Simulation summary

| crystal | symmetry | system | observed | method | remark | result |
|---|---|---|---|---|---|---|
| cubic BaF2 | Fm-3m | +1.6% biaxial strain in the (110) plane, other dimensions held | unstrained BaF2 (Fm-3m): band gap = 10.5 eV | PBEsol+D3 | - | computed bandgap energy 6.48 eV |
| barium hexafluorohafnate (BaHfF$_6$) | R$\bar{3}$m | - | - | GGA-PBEsol | doubtful | orientationally averaged effective hole mass (harmonic average) 3.214 mₑ |
| MgAl2S4 | P-42m | - | - | HSE06+BSE | - | n$_{BSE}$(589 nm) 2.268 |
| gallium oxide (Ga$_2$O$_3$) | R$\bar{3}$ | - | Ga2O3 (β, C2/m): refractive index = 1.89 | HSE06+BSE | - | n$_{BSE}$(589 nm) 2.087 |
| La$_3$AlO | Pm$\bar{3}$m | - | - | PBEsol+D3(BJ) | - | N(E) within ~0.2 eV of E$_F$ 0.567 states/eV per atom |
| MoSe3 | P21/c | - | - | HSE | - | cell volume per atom 22.4 Å³ per atom |
| B1 tantalum carbide | - | (110) in-plane biaxial strain of +1.6% | - | PET-OMat-S (machine-learned potential) | - | E$_{strain}$ 10.03 meV atom⁻¹; average in-plane normal stress (+ tensile, − compressive) 8.755 GPa |
| SrCu$_2$ | P6/mmm | constrained to the SrZn$_2$ lattice | - | DFT-LDA | without LO-TO splitting | highest optical phonon frequency at Γ 132 1/cm |
| Ag2ZnSnS4 | Pc | - | - | HSE | - | computed bandgap energy 1.83 eV |
| ordered Mg$_{0.5}$Zn$_{0.5}$Se$_{0.75}$Te$_{0.25}$ | Cm | - | - | PET-OMAD-S (machine-learned potential) | - | B$_0$ 49 GPa |
| Ba$_3$OS$_2$ | P$\bar{3}$m1 | - | - | HSE | - | computed bandgap energy 3.11 eV |
| Nb$_2$MoPt | Fm$\bar{3}$m | - | - | DFT-LDA | - | enthalpy of formation -0.21 eV atom⁻¹ |
| cobalt monosilicide (CoSi) | Pnma | (001) in-plane biaxial strain of +2.4% | - | GFN1-xTB (tight binding) | doubtful: it relaxed to a cell whose proportions differ from the given one's by over 8% | E$_{strain}$ 7.201 meV atom⁻¹; average in-plane normal stress (+ tensile, − compressive) 3.404 GPa |
| 2H-barium nickelate | - | (10$\bar{1}$0)-plane biaxial strain: +1.5%, cell clamped out of plane | - | r²SCAN+rVV10 | - | E$_{strain}$ 4.763 meV atom⁻¹; average in-plane normal stress (+ tensile, − compressive) 3.778 GPa |
| Sr$_4$Sb$_2$O | I4mm | (001) in-plane biaxial strain of +2.4% | - | r²SCAN | without LO-TO splitting | highest optical phonon frequency at Γ 263 1/cm |
| Cs2Li4BiSb | Pmm2 | - | - | HSEsol+SOC | - | electron effective mass m* 0.20 mₑ |
| LiZrIrSi | F$\bar{4}$3m | - | - | HSE | - | B$_0$ 177 GPa |
| CaCdMgSi2 | I-4m2 | - | - | HSE | - | softest optical mode frequency at q = 0 (negative if unstable) 65.86 1/cm |
| HfSnSe$_2$Te$_2$ | P3m1 | - | - | r²SCAN | doubtful: it includes the strain energy of another functional's geometry | enthalpy of formation -0.75 eV atom⁻¹ |
| TiNi$_2$ | Fd$\bar{3}$m | +0.8% strain applied along the [001] axis | - | DFT-LDA | - | N(E) within ~0.2 eV of E$_F$ 1.332 states/eV per atom; E$_{strain}$ 0.508 meV atom⁻¹; uniaxial stress (tension positive) 1.686 GPa |
| Sr$_5$In | R32 | - | - | GGA-PBEsol | doubtful: the average over energy may be far from the value at the Fermi level itself, and can even change the other way | N(E) within ~0.2 eV of E$_F$ 1.248 states/eV per atom |
| TaNbN | P31m | - | - | r²SCAN | - | enthalpy of formation -1.05 eV atom⁻¹ |
| Sc2O2Te | P-3m1 | - | - | r²SCAN | - | N(E) within ~0.2 eV of E$_F$ 0.051 states/eV per atom; arithmetic mean of the Voigt and Reuss shear moduli 66.38 GPa; Hill Young's modulus E$_H$ 167.8 GPa; elastic modulus C$_{11}$ 190.2 GPa; elastic modulus C$_{12}$ 75.88 GPa; elastic modulus C$_{13}$ 78.92 GPa |
| Au2SiS3 | Cmc21 | - | - | LDA+SOC | - | computed lowest direct band-gap energy E$_{dir}$ 1.488 eV |